DFT-PBE predicts that CaSO₄ (I4₁/a, no. 88) has a formation energy of -2.1 eV per atom. As measured, CaSO4 (insoluble anhydrite, Cmcm) has a formation enthalpy of -1434.1 kJ/mol (298.15 K).
DFT-r2SCAN gives Ba₂Ta₂Nb₃O₉ (P4/mmm, no. 123) a volume of 13 Å³ per atom.
HSEsol gives K2Li3InTe4 (P-3m1) a computed least direct gap of 1.84 eV, a computed band gap with spin-orbit coupling of 1.56 eV, a density of 3.94 g/cm³ and an energy above competing phases of -10 meV/atom.
DFT-r2SCAN predicts that Na₃CoO₄ (I4̄2m, no. 121) has a magnetic moment of 0.0 μB per atom.
r2SCAN+rVV10 gives KRe₂N₅ (P31m, no. 157) (NSP calculation) a density of 5.95 g/cm³ and a cohesive energy of 5.18 eV/atom.
DFT-r2SCAN gives PdS₂O₇ (P2₁/c, no. 14) a volume of 13 Å³ per atom.
DFT-r2SCAN predicts that LiMn₂Cr₂O₈ (Imm2, no. 44) has a magnetic moment of 0.0 μB per atom.
DFT-r2SCAN gives Mg₂FeH₅ (I4/mmm, no. 139) a density of 2.92 g/cm³, an energy above competing phases of 24 meV/atom and a cohesive energy of 2.75 eV/atom.
DFT-HSE06 gives La₃ThPSe₅ (P2₁/m, no. 11) a computed band gap of 0.7 eV.
DFT-r2SCAN gives V₅Ir₂Si (Pmm2, no. 25) (NSP calculation) a density of 10.45 g/cm³, a cohesive energy of 5.86 eV/atom and a states at Fermi level of 0.918 per eV per atom.
DFT-PBE predicts that Li₂BeSi (F4̄3m, no. 216) has a density of 1.80 g/cm³, an energy above competing phases of 37 meV/atom and a cohesive energy of 3.04 eV/atom.
DFT-r2SCAN gives SmAu₄Tl₂ (I4/mmm, no. 139) (remark: 4f moments left out) a magnetic moment of 0.0 μB per atom.
DFT-r2SCAN predicts that FeCoRuGe (P21/m) has a magnetic moment of 1.2 μB per atom. As measured, FeCoRuGe (F-43m) has a saturation moment per atom of 1.25 μB (5 K, isothermal magnetisation).
r2SCAN+rVV10 gives Hg₃BeTe₂Cl₄ (Cc, no. 9) a magnetic moment of 0.0 μB per atom.
DFT-PBE gives cubic double perovskite La₂CoMnO₆ a formation energy of -2.4 eV per atom.
DFT-r2SCAN gives Ba₂ZnH₆ (Fm3̄m, no. 225) a density of 4.61 g/cm³, an energy above competing phases of 38 meV/atom and a cohesive energy of 2.65 eV/atom.
r2SCAN+rVV10 predicts that TlMgCl₃ (C2/c, no. 15) (NSP calculation) has a formation energy of -1.8 eV per atom.
r2SCAN+rVV10 gives Rb₆AuBiTe (Imm2, no. 44) a magnetic moment of 0.0 μB per atom.
DFT-r2SCAN gives Gd₂AlGe₆ (C2/m, no. 12) a magnetic moment of 0.0 μB per atom.
DFT-r2SCAN predicts that KLi2Be3P3 (C2/m) has a computed least direct gap of 1.23 eV.
r2SCAN+rVV10 gives MnF₂·2H₂O (C2/m, no. 12) a largest atomic moment of 4.23 μB, a magnetisation of 0.00 T and a lead of parallel spins over the best other order of -2 meV per magnetic atom.
HSEsol gives Ba₂TaIrSe₆ (P3̄m1, no. 164) a formation energy of -1.4 eV per atom.
DFT-PBE predicts that MgTi2B2O (Cmmm) has a formation energy of -1.3 eV per atom.
DFT-r2SCAN gives La₂YZr₂Si₄ (P2₁/c, no. 14) a bulk modulus of 93 GPa.
r2SCAN+rVV10 predicts that Hf₂NF₂ (P3̄m1, no. 164) has a density of 10.93 g/cm³, an energy above competing phases of 350 meV/atom, a cohesive energy of 6.54 eV/atom and a states at Fermi level of 0.20 per eV per atom.
DFT-r2SCAN gives LiMg₂Co₅Ge₂ (R3̄m, no. 166) a volume of 12 Å³ per atom.
r2SCAN+rVV10 gives CsLa₂CuSe₄ (Cmcm, no. 63) a density of 5.48 g/cm³, an energy above competing phases of -13 meV/atom and a cohesive energy of 4.86 eV/atom.
r2SCAN+U gives K₅Ni₂F₁₂ (R3m, no. 160) a magnetic moment of 0.2 μB per atom.
DFT-r2SCAN predicts that ScMnNi2Sb2 (I-42d) has a largest atomic moment of 4.01 μB, a magnetisation of 0.44 T, a size of the spin polarisation at Fermi level of 59 % and a lead of parallel spins over the best other order of 57.9 meV per magnetic atom.
r2SCAN+rVV10 gives SiAs₂ (P3m1, no. 156) a volume of 22 Å³ per atom. When SiAs2 (Pa-3) is measured, the volume is 18.21 Å³/atom (diffraction).
DFT-r2SCAN gives Pt₃Ga (Cmcm, no. 63) a magnetic moment of 0.0 μB per atom.
r2SCAN+rVV10 predicts that RbAgBr₃ (Pm3̄m, no. 221) has a formation energy of -1.0 eV per atom.